Simulation summary

YbNi₂Si₂ (I4/mmm, no. 139) by MACE-MPA-0 (machine-learned potential) → lowest Γ-point phonon frequency excluding acoustic modes (imaginary reported as negative) 128.4 cm^-1
RhCu₂In (P4/mmm, no. 123) by PBEsol → Debye temperature derived from elastic moduli 362.8 K
In7P6As (R3m) by PBEsol → Debye temperature derived from elastic moduli 284.7 K
Ti₂InSi (P4/mmm, no. 123) by r2SCAN → formation enthalpy -0.41 eV/atom
CdHfO3 (R-3) by HSE06+BSE → index of refraction at 589 nm (excitons included) 2.188
L10 MnPd (P4/mmm, no. 123), +2% uniaxial strain along [001] by r2SCAN → average volume per atom 14.9 Å^3/atom; vs experiment: unstrained MnPd (P4/mmm): volume 14.84 Å³/atom (diffraction)
HfZrTiN2 (R3m) by PET-OMAD-S (machine-learned potential) → average volume per atom 12.9 Å^3/atom
Sc₃MgO (Pm3̄m, no. 221) by HSE06 (remark: without LO-TO splitting) → highest Γ-point phonon frequency 408 cm^-1
GeAs₂Te₄ (R3̄m, no. 166), -3.6% uniaxial strain along [1-100] by rVV10 (remark: without LO-TO splitting) → highest Γ-point phonon frequency 184 cm^-1
RuCo₂NiSi₈ (P4/mmm, no. 123), +3% biaxial strain in the (001) plane by PET-OMat-S (machine-learned potential) → energy relative to the unstrained structure 14.11 meV atom⁻¹, average in-plane stress (σxx + σyy)/2 (tensile > 0) 5.229 GPa
Hg₃Cd₃SeTe₅ (P3m1, no. 156) by HSE12 → theoretical lowest direct band-gap energy E_dir 0.435 eV
Ca₂Pd₃Ge (R3̄m, no. 166) by r2SCAN → resistivity ρ at 300 K 13.1 uOhm cm
CsRbCaCl₄ (I4mm, no. 107) by PBEsol (remark: without LO-TO splitting) → highest Γ-point phonon frequency 289 cm^-1
Ti₂SbP (P6₃/mmc, no. 194) by SCAN+rVV10 → formation enthalpy -1.02 eV/atom
Nb₂CrMn (Fm3̄m, no. 225) by HSE06 → lowest Γ-point phonon frequency excluding acoustic modes (imaginary reported as negative) 239.3 cm^-1
CaInN (P4/nmm, no. 129) by PBEsol (remark: without LO-TO splitting) → highest Γ-point phonon frequency 635 cm^-1